PBE predicts that thortveitite-type Cd2As2O7 (+1.5% (001) biaxial strain, out-of-plane dimension fixed) (remark: doubtful: the differences between the cells may be largely numerical noise or rounding) has a conduction-band effective mass of 0.26 m_e.

PBEsol+D3(BJ) gives LiC in P6_3/mmc an average v_F of 4.557 10⁵ m/s.

TPSS predicts that TaTiWMo in Pmmn has a DOS within ~0.2 eV of E_F of 1.008 states/eV per atom.

PBEsol predicts that CaC2-type BaC2 has a cell volume per atom of 22.3 A^3/atom.

PBE+D3(BJ) gives CsBrF6 in R-3 a cell volume per atom of 18.6 A^3/atom. In the lab, CsBrF6 (R-3) shows a volume of 17.48 Å³/atom (diffraction).

PBEsol gives gamma′-TiCo3 (remark: doubtful) a DOS within ~0.2 eV of E_F of 1.327 states/eV per atom and a spin polarisation near the Fermi level of -41.81 %.

LDA predicts that rock-salt LaN in Fm-3m (uniaxial strain ∥ [001]: -1.2%) has an E_strained − E_unstrained of 1.480 meV/atom and an axial stress under uniaxial loading (tensile positive) of -2.410 GPa.

PBEsol gives NaCuH2O2 in Pm an average of the 10 shortest interatomic distances from the Cu site of 2.438 Å.

PBEsol predicts that GeSi2N4 in Imma (-1.6% (001) biaxial strain) has a lattice parameter a of 5.495 Å, a b lattice parameter of 5.515 Å, a c lattice constant of 8.010 Å, a D_calc of 5.058 g cm⁻³, a mean NN distance of 1.814 Å and a shortest Ge nearest-neighbour distance of 1.934 Å.

PBEsol gives a sheet of TaSe2 (+2% in-plane uniaxial strain perpendicular to the shortest lattice vector, other dimensions fixed) a DOS within ~0.2 eV of E_F of 0.793 states/eV per atom, an E_strained − E_unstrained of 4.011 meV/atom and a uniaxial stress as force per unit width (positive for tension) of 1.969 N/m.

MACE-MPA-0 (machine-learned potential) predicts that HfRuTiN3 in P3m1 has an elastic tensor component C44 of 50.89 GPa, a Poisson's ratio (Hill) of 0.334, a longitudinal acoustic velocity (polycrystalline average) of 4.900 km s⁻¹, a transverse acoustic velocity v_T in polycrystalline form of 2.446 km s⁻¹ and a Debye temperature from elastic wave velocities of 374.0 K.

r2SCAN+D3(BJ) gives TaPt2Se6 in C2/m a ΔH_f of -0.52 eV per atom.

PET-OMat-S (machine-learned potential) gives Ba2CrMnO6 in P-3m1 (+2% biaxial strain in the (0001) plane, other dimensions held) an E_strained − E_unstrained of 6.576 meV/atom and an average in-plane stress (tensile positive) of 3.507 GPa.

PBE predicts that Co3NiAl4 in R3 has a cell volume per atom of 12.2 A^3/atom.

r2SCAN+SOC gives ζ-Fe2N-type W2C a cell volume per atom of 12.4 A^3/atom.

PET-OMat-S (machine-learned potential) gives CoPdAgIn in F-43m (at a pressure of 4 GPa) a cell volume per atom of 15.9 A^3/atom.

LDA gives TiMoTe4 in P2_1/m (-3% (001) biaxial strain) a cell volume per atom of 24.3 A^3/atom.

CHGNet 0.3.0 (machine-learned potential) predicts that VGe3 in Pm-3n (uniaxial strain ∥ [111]: +1.5%) has an E_strained − E_unstrained of -28.12 meV/atom and an axial stress under uniaxial loading (tensile positive) of -7.853 GPa.

PBEsol gives Si2CO6 in C222 a computed min. direct gap of 6.017 eV.

HSE06 predicts that Pb2HfSnO6 in Pmm2 has a computed bandgap of 3.47 eV.

rSCAN predicts that TiTaNbMo3 in Cmm2 (+2.25% shear strain between [001] and [010]) has a DOS within ~0.2 eV of E_F of 0.906 states/eV per atom.

r2SCAN gives Mg2V3O8 in P31c a magnetic moment per atom of 0.23 μB/atom.

PBEsol predicts that Ba2TiMnO6 in P4/mmm (remark: not the ground state; doubtful) has a DOS within ~0.2 eV of E_F of 0.168 states/eV per atom and a spin polarisation near the Fermi level of 97.96 %.

WC gives PtGe in P2_13 a DOS within ~0.2 eV of E_F of 0.306 states/eV per atom.